{"compound": "Bi2CaMgRb2", "space_group": "P-4m2", "method": "DFT-PBEsol", "elastic constant C13 [GPa]": 11.83, "elastic constant C33 [GPa]": 29.05, "elastic constant C44 [GPa]": 7.03, "Poisson's ratio (Hill average)": 0.267, "longitudinal speed of sound in a polycrystal [km/s]": 2.637, "transverse speed of sound in a polycrystal [km/s]": 1.486}
{"compound": "Pt4In3Sn", "space_group": "Fmmm", "system": "on the lattice of Pt4In3Ga", "method": "DFT-PBEsol", "bulk modulus [GPa]": 202}
{"compound": "AlInO7Zn4", "space_group": "P63/mmc", "system": "-2.4% [1-100] uniaxial strain, lateral dimensions fixed", "method": "HSE06@PBE", "calculated band gap [eV]": 3.12}
{"compound": "F4O2Os", "space_group": "P61", "system": "(0001)-plane biaxial strain: +1.5%", "method": "DD-RSH-CAM", "calculated band gap [eV]": 6.16}
{"compound": "C3H5AuFN", "space_group": "P21/m", "method": "r²SCAN+D3(BJ)", "calculated smallest direct gap [eV]": 4.043}
{"compound": "LaOSnSr2", "space_group": "P4/mmm", "method": "DFT-PBEsol", "formation energy [eV/atom]": -1.53}
{"compound": "Pd3Pb", "space_group": "Pm-3m", "method": "v2-sregTM", "reflectance at 589 nm [%]": 69.50, "refractive index at 589 nm": 3.000, "extinction coefficient at 589 nm": 4.831, "refractive index at 193 nm": 1.174, "extinction coefficient at 193 nm": 1.771}
{"compound": "Ti5Pt", "space_group": "Cmmm", "system": "+2% uniaxial strain along [010]", "method": "DFT (LDA)", "density of states within about 0.2 eV of the Fermi level [states/eV per atom]": 1.266}
{"compound": "ordered Sc2Zn0.5Cd0.5Ga", "space_group": "P4/mmm", "method": "r²SCAN-L", "density of states within about 0.2 eV of the Fermi level [states/eV per atom]": 0.698}
{"compound": "FeMnSn", "space_group": "Pnma", "system": "(001)-plane biaxial strain: -3.6%", "method": "vdW-DF-cx", "net magnetic moment [μB/atom]": 1.56}
{"compound": "Ge2Ni2Np", "space_group": "I4/mmm", "method": "DFT-PBEsol", "lattice constant a [Å]": 3.973, "lattice constant c [Å]": 9.821, "density [g/cm³]": 10.70, "mean distance to the nearest neighbour [Å]": 2.478, "measured": "c = 9.556 Å (ThCr2Si2 type)"}
{"compound": "NbPt6V", "space_group": "P4/mmm", "method": "MACE-MPA-0 (machine-learned potential)", "volume [Å³/atom]": 15.6}
{"compound": "molybdenum diselenide (MoSe2)", "space_group": "P-6m2", "system": "at 2 gigapascals", "method": "GFN1-xTB (tight binding)", "remark": "doubtful: it relaxed to a cell whose proportions differ from the given one's by over 8%", "volume [Å³/atom]": 19.9}
{"compound": "Cr4AgHgSe8", "space_group": "F-43m", "system": "spins up-up-down-down", "method": "DFT-r2SCAN", "net magnetic moment [μB/atom]": 0.00}
{"compound": "IrO8Ti2W", "space_group": "Cmm2", "method": "DFT-PBEsol", "density of states within about 0.4 eV of the Fermi level [states/eV per atom]": 0.201}
{"compound": "PbHfS3", "space_group": "Pm-3m", "method": "DFT-r2SCAN", "remark": "doubtful", "hole mass (harmonic mean over directions) [m_e]": 0.762}
{"compound": "NiRu3", "space_group": "P4/mmm", "method": "DFT (LDA)", "formation energy [eV/atom]": 0.16}
{"compound": "β-gallium selenide", "system": "uniaxial [0001] strain of +1%", "method": "TASK", "calculated band gap [eV]": 2.36, "measured": "unstrained GaSe (P63/mmc): band gap 2.0 eV"}
{"compound": "Hf5W4", "space_group": "I4/mmm", "method": "DFT-PBEsol", "volume [Å³/atom]": 18.5}
{"compound": "Co6TaTi5", "space_group": "Cmmm", "system": "at 20 gigapascals", "method": "DFT (LDA)", "calculated band gap [eV]": 0.00}
{"compound": "Te3Y8", "space_group": "R-3m", "system": "at 2 gigapascals", "method": "DFT-r2SCAN", "density of states within about 0.4 eV of the Fermi level [states/eV per atom]": 1.034}
{"compound": "F6SnSr", "space_group": "R-3", "method": "PET-MAD-S 1.6 (machine-learned potential)", "remark": "doubtful: it relaxed to a cell whose proportions differ from the given one's by over 8%", "elastic constant C44 [GPa]": 15.19, "Poisson's ratio (Hill average)": 0.064, "longitudinal speed of sound in a polycrystal [km/s]": 2.120, "transverse speed of sound in a polycrystal [km/s]": 1.447, "elastic Debye temperature [K]": 178.6}
{"compound": "Ba2MnO6Se", "space_group": "P4/mmm", "system": "same cell size and shape as Ba2MnTeO6", "method": "r²SCAN+rVV10", "net magnetic moment [μB/atom]": 0.35}
{"compound": "Cs2F6LiN", "space_group": "Fm-3m", "system": "at 3 gigapascals", "method": "G0W0+BSE", "binding energy of the lowest direct exciton [eV]": 2.311, "energy of the lowest bright exciton [eV]": 3.654, "refractive index at 589 nm with excitons": 1.823}
{"compound": "Co2RuSi3Ti3", "space_group": "Cm", "method": "DFT-r2SCAN", "mean distance from the Ru site to its 8 nearest neighbours [Å]": 2.488}
{"compound": "CrN6Nb3Zr2", "space_group": "P3m1", "system": "ferromagnetic configuration", "method": "DFT-r2SCAN", "formation energy [eV/atom]": -1.31}
{"compound": "LaMnNP", "space_group": "P4/nmm", "system": "+3% (001) biaxial strain, out-of-plane dimension fixed", "method": "DFT-r2SCAN", "density of states within about 0.2 eV of the Fermi level [states/eV per atom]": 0.158, "spin polarisation near the Fermi level [%]": 25.09, "largest spin moment on one atom [μB]": 2.034}
{"compound": "TiRu7", "space_group": "Fm-3m", "method": "RPA@r²SCAN", "formation energy [eV/atom]": -0.07}
{"compound": "NaInSe2", "space_group": "R-3m", "method": "SevenNet-l3i5 (machine-learned potential)", "volume [Å³/atom]": 24.8, "measured": "volume 23.79 Å³/atom (diffraction)"}
{"compound": "Fe3Cu5", "space_group": "P2/m", "method": "DFT-r2SCAN", "net magnetic moment [μB/atom]": 0.00}
{"compound": "C4H12Br6O4Ta2", "space_group": "P-1", "method": "HSE12+SOC", "calculated smallest direct gap [eV]": 3.944}
{"compound": "Ni4PtRh5", "space_group": "P3m1", "system": "uniaxial [0001] strain of -3.6%", "method": "DFT-r2SCAN", "net magnetic moment [μB/atom]": 0.56}